First-principles data

compound	symmetry	system	method	remark	magnetic moment [μB per atom]	measured
Co<sub>8</sub>Ru	I4/mmm	-	TM	-	1.6	-
Eu2SnSeTe2	Imm2	-	PBEsol	-	2.3	-
MoCoPt2	P4/mmm	-	LDA	-	0.2	-
Al<sub>3</sub>Fe<sub>2</sub>	P-3m1	-	r2SCAN	not the ground state	0.9	-
MoTi<sub>2</sub>CrN<sub>4</sub>	R3m	-	OFR2	-	0.3	-
Sc3CoRh2Pt6	C2/m	-3.6% biaxial strain in the (001) plane	HSE06	-	0.3	-
Au<sub>3</sub>Cr	I4/mmm	-	LDA	-	0.0	-
Ni<sub>4</sub>Pt<sub>4</sub>Fe	I4/mmm	ε = -2.4% along [100], all other strain components zero	vdW-DF2	-	0.7	-
Ga<sub>5</sub>Mn<sub>2</sub>	P4/mbm	+2.4% biaxial strain parallel to (110)	PBEsol	-	0.6	unstrained Ga5Mn2 (P4/mbm): saturation moment per atom = 0.3871 μB (magnetisation measurement)
Ag4Co	Ibam	-0.75% uniaxial strain along [100]	optB88-vdW	-	0.3	-
Re<sub>2</sub>V	Fd-3m	-	BLYP	-	0.5	-
FePd	Pm-3m	-	r2SCAN	not the ground state	1.8	FePd (alloy, Fm-3m): saturation moment per atom = 1.685 μB (magnetic induction)
In<sub>2</sub>Au<sub>2</sub>Co	P3m1	-	WC	-	0.2	-
Ir<sub>2</sub>RuGe	Fm-3m	-	WC	-	0.4	-
In2PbFeCl6	R-3	-0.8% uniaxial strain along [11-20]	MS-B86bl	-	0.4	-
FeMnRb<sub>2</sub>C<sub>6</sub>N<sub>6</sub>	Fm-3m	-	r2SCAN	-	0.1	-
Ni<sub>4</sub>Pd<sub>3</sub>Mn	I4/mmm	-	HSE06	-	1.1	-
CrAgTe<sub>2</sub>	Cm	-	rMGGAC	not the ground state	0.0	-
MnSr<sub>2</sub>CdO<sub>5</sub>	Immm	-	r2SCAN	not the ground state	0.3	-
CoMnGe	I4mm	-	HISS	doubtful: it relaxed to a cell whose proportions differ from the given one's by over 8%	2.0	CoMnGe (TiNiSi type, Pnma): saturation moment per atom = 1.38 μB
FeOI	P2/c	-	rVV10	-	0.0	-
PuGe<sub>2</sub>	C2/c	-	optB86b-vdW+SOC	-	0.0	-
NiMgO<sub>2</sub>	Pmmm	-	LDA+U	-	0.0	-
CrCdF<sub>6</sub>	R-3	-	HISS	-	0.2	-